Within PET-OMat-S (machine-learned potential), PbZn2N2 in P2/m is found to have an E_form of 0.50 eV atom⁻¹.
A two-dimensional crystal of vanadium tin sulfide VSnS₄ (biaxially strained in plane by +1%) was studied in DFT (r2SCAN), where its net spin moment equals 0.16 μB/atom.
In experiments on SiC (P63mc), the band gap is 3.0 eV (6H, indirect). Within HSE06+D3(BJ), 6H-SiC (initialized in form 2 of P63mc) (remark: doubtful: the step to a band edge, which was taken from another method's bands, may not hold here) is found to have a calculated bandgap of 2.97 eV.
Within DFT (r2SCAN), Ti9Nb in P-6m2 (+3% uniaxial strain along [0001], other dimensions held) is found to have an average nearest-neighbor distance ⟨dNN⟩ of 2.909 Å, a d_min(Nb–first shell) of 2.928 Å and a distance from Nb to its farthest first-shell neighbor of 3.035 Å.
When unstrained SnTe (NaCl type, Fm-3m) is measured, the band gap is 0.18 eV (at L). rocksalt SnTe in No. 225 ((001) plane strained biaxially by +2%) was studied in mBJ, where its calculated bandgap equals 0.23 eV.
Al₂Au intermetallic in No. 225 (lattice parameters set to Al₂Cu values) was studied in DFT (PBEsol) (remark: without LO-TO splitting), where its maximum zone-center phonon frequency (no LO-TO splitting) equals 345 cm-1.
InSbTe₃ in No. 71 (at 6 GPa) was studied in DFT (LDA), where its cell volume per atom equals 27.4 A^3/atom.
Within DFT (PBEsol), the indium gallium aluminum nitride In₂GaAl₃N₆ in No. 8 is found to have a calculated direct band gap of 1.673 eV.
Experiment gives AlAs (F-43m) an electron mass of 0.34 m_e (300 K, density-of-states, per valley). Within DFT (PBEsol), zinc-blende AlAs in F-43m is found to have an electron effective mass of 0.32 m_0.
Within DFT (PBE), Co₃Pd intermetallic in No. 12 is found to have an E_form of 0.07 eV atom⁻¹.
Within DFT (PBE), ordered NiSi₀.₂₅Ge₀.₇₅ in No. 6 (at 6 GPa) is found to have a cell volume per atom of 12.9 A^3/atom.
Within DFT (LDA), the titanium tungsten nitride TiWN₂ in No. 187 (ordered P6̄m2 structure with 25% unlike-atom pairs) is found to have a cell volume per atom of 9.6 A^3/atom.
Y2ScAlN4 in R-3m (+1% biaxial strain in the (10-10) plane) was studied in hybrid DFT (HSE06), where its calculated direct band gap equals 2.385 eV.
Within DFT (LDA), the hafnium tantalum niobium nitride HfTaNb₂N₄ in No. 25 is found to have an E_form of -1.70 eV atom⁻¹.
In experiments on MgZn2O3 (alloy, P63mc), the band gap is 3.99 eV (film, optical transmission). Within PBE0@PBE, the magnesium zinc oxide MgZn₂O₃ in No. 156 ((0001) plane strained biaxially by +1.5%) is found to have a calculated direct band gap of 3.605 eV.
Ga₂NP in No. 156 (+2.4% strain applied along the [0001] axis) was studied in DFT (PBEsol), where its lowest Γ-point phonon frequency excluding acoustic modes (imaginary reported as negative) equals 93.42 cm-1.
ordered HfS₁.₇₅Se₀.₂₅ in No. 156 was studied in DFT (LDA) (remark: doubtful: it includes the strain energy of another functional's geometry), where its E_form equals -1.65 eV atom⁻¹.
Within DFT (PBEsol), Ta2Nb2AsP3 in Cm is found to have a lattice constant a of 11.84 Å, a cell parameter along the b axis of 3.337 Å, a c of 6.709 Å, a density of 9.348 g/cm³, an average nearest-neighbor distance ⟨dNN⟩ of 2.524 Å and a conventional unit-cell parameter β of 106.4 deg.
Na₄GeO₄ in No. 2 was studied in DFT (PBEsol), where its electron effective mass equals 0.40 m_0.
Within PW91, Ge₅C₇ in No. 156 is found to have a near-Fermi-level density of states (DOS, window half-width ≈ 0.4 eV) of 0.140 states/eV per atom.
In experiments on ZnIn2Se4 (I-42m), the band gap is 1.82 eV (film, 293 K, optical absorption). Within DFT (PBE), defect stannite ZnIn₂Se₄ in No. 121 is found to have a calculated bandgap of 0.91 eV.
Within MACE-MPA-0 (machine-learned potential), Ag₃Cu₃Sn₂ intermetallic in No. 6 ((100) plane strained biaxially by -1%) is found to have a strain-induced change in total energy of 0.937 meV atom⁻¹ and an average in-plane normal stress (+ tensile, − compressive) of -0.877 GPa.
Within DFT (r2SCAN), A15 V₃Ga is found to have a net spin moment of 0.46 μB/atom.
Within PET-OMat-S (machine-learned potential), CdMnSeTe in No. 166 (remark: doubtful: it relaxed to a cell whose proportions differ from the given one's by over 8%) is found to have a lowest Γ-point phonon frequency excluding acoustic modes (imaginary reported as negative) of 31.76 cm-1.